Computed values

At the LDA level, C4H7I2NS2 in Cc shows a calculated band gap of 2.2 eV.
According to HSE, Hf2VIn in P4/mmm has a calculated band gap of 0.0 eV.
According to r²SCAN, TlCoF3 in P4/mmm has a calculated band gap of 0.0 eV.
At the HSE level, Ba3SiS4O in R3m (under an applied pressure of 0.5 GPa) shows a calculated band gap of 3.9 eV.
According to HSE03, HfPdSi in Pnma (-3% equibiaxial strain in (001)) has a calculated band gap of 0.0 eV.
At the optPBE-vdW level, 2H-elemental silicon shows a calculated band gap of 0.6 eV. In experiments on it, the band gap is 1.2 eV (4-layer polytype, optical transmission).
At the HSE12s level, ScPtCuSn in F-43m shows a calculated band gap of 0.0 eV.
According to HISS, chromic oxide in Immm (↑↑↓ spin order) has a calculated band gap of 4.7 eV. In the lab, Cr2O3 (R-3c) shows a band gap of 3.3 eV (mostly optical).
According to evGW@r²SCAN, SiH8 in I-4m2 (under an applied pressure of 1 GPa) has a calculated band gap of 11.9 eV.
At the vdW-DF-C09 level, ZrSb2O6F2 in P-3m1 shows a calculated band gap of 2.1 eV.
At the HSE level, Zr3Ta5N8 in Amm2 shows a calculated band gap of 0.0 eV.
According to GGA-PBEsol, VTaSi in I4/mmm has a calculated band gap of 0.0 eV.
According to HSE06+D3, TlInCl6 in C2 ((001)-plane biaxial strain: -3.6%, cell clamped out of plane) has a calculated band gap of 3.9 eV.
At the HSE06+D3(BJ) level, NbW3S5Te3 in P3m1 (+1.5% equibiaxial strain in (0001)) shows a calculated band gap of 0.0 eV.
At the HSE level, Pt3Cu4 in R3m (+2% equibiaxial strain in (0001)) shows a calculated band gap of 0.0 eV.
According to r²SCAN, Cs3K2AgSb2 in R-3m (-3.6% equibiaxial strain in (10-10)) has a calculated band gap of 1.6 eV.
According to HSE, LaCr2AlO6 in R3 (remark: not the ground state) has a calculated band gap of 4.0 eV.
According to optB88-vdW, VFe5S8 in Pm (under an applied pressure of 10 GPa) has a calculated band gap of 0.0 eV.
According to LDA, chalcopyrite CuBS2 has a calculated band gap of 1.6 eV. In experiments on it, the band gap is 3.61 eV (powder, UV-Vis diffuse reflectance).
According to HSE, MoPt2 in Immm (under an applied pressure of 4 GPa) has a calculated band gap of 0.0 eV.
According to r²SCAN, YCuGe in P-6m2 (remark: doubtful: it relaxed to a cell whose proportions differ from the given one's by over 8%) has a calculated band gap of 0.0 eV.
According to LDA, La5Ag4Sn in P4/mmm ([110], [001] shear strain component = +3.38%) has a calculated band gap of 0.0 eV.
According to GGA-PBEsol, TiAu4 in Pnma (+0.75% equibiaxial strain in (001)) has a calculated band gap of 0.0 eV.
According to HSE, SrPtH4 in Immm ([001], [100] shear strain component = +3.38%) has a calculated band gap of 2.5 eV.